Calculated properties

When SnRb2H6 [P-3m1] is calculated with DFT (PBEsol), the lowest optical phonon at the zone centre (negative if imaginary) is 72.82 cm⁻¹. When LuSc2LaO6 [P3m1] (in the LaY2LuO6 lattice) is calculated with r2SCAN meta-GGA (remark: without LO-TO splitting), the highest zone-center phonon is 663 cm⁻¹. When CaMgTi4O8 [Amm2] is calculated with r2SCAN meta-GGA, the mean distance from Mg to its 6 nearest neighbours is 2.187 Å. When Mo2W5 [R-3m] (on the lattice of Ti2W5) is calculated with DFT (PBEsol), the resistivity from phonons at 300 K (in the basal plane) is 5.828 μΩ cm, the resistivity from phonons at 300 K (along c) is 5.397 μΩ cm, the electron-phonon coupling constant λ is 0.304 and the electrons' mean free path at 300 K is 15.38 nm. We ran DFT (PBEsol) on RhRuBa2Ge2 [P-4m2] and found that its resistivity times mean free path, ρλ (in the basal plane) is 21.79 10⁻¹⁶ Ω m², its resistivity times mean free path, ρλ (along c) is 26.25 10⁻¹⁶ Ω m², its Poisson's ratio (Hill average) is 0.202, its longitudinal speed of sound in a polycrystal is 2.954 km/s, its transverse speed of sound in a polycrystal is 1.804 km/s and its elastic Debye temperature is 201.6 K. When Nb2LuLaS8 [I-4] is calculated with TM, the volume is 23.1 Å³ per atom. When chalcopyrite zinc tin antimonide is calculated with HISS, the calculated band gap is 0.89 eV. Measurements on it find a band gap of 0.4 eV (chalcopyrite, 298 K). We ran BLYP on SnAuCa2 [P4/mmm] and found that its density of states within about 0.2 eV of the Fermi level is 0.428 states/eV per atom. We ran HSE06 hybrid DFT on TiSc4O8 [C2/m] (under biaxial strain of +0.75% in the (010) plane) and found that its volume is 12.3 Å³ per atom. When MgLa2Ca [P4mm] is calculated with HSE06 hybrid DFT, the density of states within about 0.2 eV of the Fermi level is 1.024 states/eV per atom and the mean Fermi velocity is 2.848 10⁵ m/s. We ran evGW0@r2SCAN on In2Ag2SeS3 [C2] (under biaxial strain of +1% in the (001) plane) and found that its calculated smallest direct gap is 1.164 eV. We ran DFT-LDA on NiAs-type niobium monosulfide and found that its density of states within about 0.4 eV of the Fermi level is 0.585 states/eV per atom. We ran r2SCAN+D3(BJ)-ATM on SnCdK2S4 [I-4] (at a pressure of 2 GPa) and found that its lowest optical phonon at the zone centre (negative if imaginary) is 56.83 cm⁻¹, its mean electronic relative permittivity is 4.432, its long-wavelength refractive index (mean over directions) is 2.105 and its birefringence (extraordinary less ordinary index) is -0.131. We ran DFT (PBEsol) on Rh2O3(II)-type gallium(III) oxide (under biaxial strain of +0.5% in the (010) plane) and found that its volume is 9.5 Å³ per atom. As measured, unstrained Ga2O3 (C2/m) has a volume of 10.44 Å³/atom (273 K, diffraction). When NiPdCl6 [R-3] is calculated with DFT (PBEsol) (remark: not the ground state), the formation energy is -0.48 eV per atom. When InLa2CaS [P4/mmm] is calculated with MS0, the formation energy is -1.00 eV per atom. We ran HSE06 hybrid DFT on AlScY2S6 [R3] and found that its electron effective mass is 1.05 electron masses. We ran Stillinger-Weber (force field) on ZnS [P63mc] (+0.5% uniaxial strain along [1-100]) and found that its volume is 19.8 Å³ per atom. In the lab, unstrained ZnS (16-layer polytype, P63mc) shows a volume of 19.78 Å³/atom (diffraction). When Li2Ag2TiSe4 [C222] is calculated with DFT (PBEsol) (remark: without LO-TO splitting), the highest zone-center phonon is 331 cm⁻¹. When GaMn2AgTe4 [I-42m] is calculated with HISS, the magnetic moment is 0.00 μB per atom. We ran r2SCAN meta-GGA on InNiTi [P-62m] and found that its formation energy is -0.30 eV per atom. When NbRuPtPd [Pmmm] is calculated with DFT (PBEsol), the volume is 14.8 Å³ per atom. When AlZnMgEu [F-43m] (at a pressure of 1.5 GPa) is calculated with MACE-MPA-0 (machine-learned potential) (remark: without LO-TO splitting), the highest zone-center phonon is 231 cm⁻¹. We ran HSEsol on In4N2PSb [P3m1] (-3% biaxial strain parallel to (0001), zero out-of-plane strain) (remark: doubtful) and found that its energy relative to the unstrained cell is 23.40 meV/atom. When ZrPbK2Te4 [P2/m] is calculated with HSE06 hybrid DFT (remark: doubtful), the electron effective mass is 0.50 electron masses. We ran BEEF-vdW on BiSbGeO5 [Cm] (+2.4% uniaxial deformation along [001]) and found that its volume is 15.6 Å³ per atom. We ran DFT (PBEsol) on Pb2TiHf3 [Fmm2] and found that its volume is 21.9 Å³ per atom. We ran HISS on B2PAs [I-42d] (-3% uniaxial deformation along [110]) and found that its calculated band gap is 1.95 eV. When V3W5 [Im-3m] is calculated with PET-MAD-S 1.6 (machine-learned potential), the shear modulus (Hill average) is 93.56 GPa, the Young's modulus (Hill average) is 244.9 GPa, the elastic constant C11 is 339.5 GPa, the elastic constant C12 is 150.7 GPa, the elastic constant C44 is 93.01 GPa and the Poisson's ratio (Hill average) is 0.309. We ran r2SCAN meta-GGA on AgCuNb [P63/mmc] and found that its density is 9.556 g/cm³, its mean distance to the nearest neighbour is 2.605 Å, its lattice constant a is 4.488 Å, its lattice constant c is 5.267 Å, its mean distance from Cu to its 11 nearest neighbours is 2.771 Å and its mean distance from Ag to its 11 nearest neighbours is 2.771 Å. We ran r2SCAN+SOC on Ta3Nb2 [C2/m] and found that its density of states within about 0.2 eV of the Fermi level is 1.349 states/eV per atom. When AuIn2Ni3 [P6/mmm] is calculated with HISS, the calculated band gap is 0.00 eV.